DFT (r2SCAN) run on As1 Cu1 S1 Si1(11-20) slab (R3m), 9.4 Å film finished: calculated smallest direct gap = 0.747 eV
DFT-PBEsol run on Np2Rh2In (P4/mbm), (100) surface, 3.7 Å film (remark: doubtful: differences from other cells or methods may come from unequal k-meshes, smearings or other settings) finished: largest spin moment on one atom = 3.402 μB
TASK run on Al7 As1 P6 (R3m), neutral V_P center (site 5 of 6), 56-atom cell (remark: doubtful) finished: net spin moment of the cell = 1 μB
r²SCAN+D3(BJ)+SOC run on Mo6 Ta5 Zr1(001) slab (Immm), 20.4 Å film finished: density of states within about 0.2 eV of the Fermi level = 0.855 states/eV per atom
r²SCAN+D3(BJ)-ATM run on Ca5 Mg4 Y1 (P4/mmm), neutral V_Y center, 40-atom cell, from the pure elements (remark: doubtful) finished: defect formation energy = 1.02 eV
rVV10 run on I1 Np1 O1 (P4/nmm) finished: lattice constant a = 4.064 Å, lattice constant c = 9.076 Å, density = 8.417 g/cm³, mean distance to the nearest neighbour = 2.703 Å, mean spacing of the layers = 9.076 Å; vs measured: a = 4.051, c = 9.193 Å (diffraction)
DFT-PBEsol run on Bi1 Ca2 F1 (P2_1/c) (remark: without LO-TO splitting) finished: top optical phonon = 357 cm-1
DFT (LDA) run on BiSeBr (bismuth selenobromide) (P3m1), two-dimensional (2D) nanosheet, 4 layers finished: calculated band gap = 0.58 eV; vs measured: bulk BiSeBr (Pnma): band gap = 1.5 eV (experimental value quoted from Springer Materials)
hybrid DFT (HSE06) run on Co1 Si1 Ti1 (P-62m), Fe_Co center, 1 in 9 finished: density of states within about 0.4 eV of the Fermi level = 0.341 states/eV per atom
hybrid DFT (HSE06) run on Br12 Cs4 Pb1 Sn3 (I4/m) finished: calculated band gap = 1.48 eV
r²SCAN+rVV10 run on Fe1 Ni4 Pt3(010) slab (Immm), 3.7 Å film finished: density of states within about 0.2 eV of the Fermi level = 0.998 states/eV per atom, spin polarisation near the Fermi level = -67.54 %, largest spin moment on one atom = 3.486 μB
HISS run on Mn3 Nb2 Pd1 (P6_3/mmc) finished: density of states within about 0.4 eV of the Fermi level = 0.685 states/eV per atom
SevenNet-0 (machine-learned potential) run on Ba2 Bi1 Lu1 O6 (C2/m), neutral V_O center (5-fold site), 30-atom cell, from the pure elements finished: defect formation energy = 2.48 eV
DFT (r2SCAN) run on As1 Li1 O4 Rb2 (P2_1), Sr_Rb center (7-fold site), 1 in 8 finished: net spin moment of the cell = 1 μB, largest spin moment on one atom = 0.249 μB
DD-PBE0 run on Cl6 Fr2 Na1 Tl1 (Fm-3m) (remark: doubtful) finished: calculated widest gap near the Fermi level = 4.511 eV
DFT-PBEsol run on CaPd12Sn3 (P4/mmm), Au substituting for Pd (site 2 of 5), 8.33% Au finished: density of states within about 0.4 eV of the Fermi level = 0.399 states/eV per atom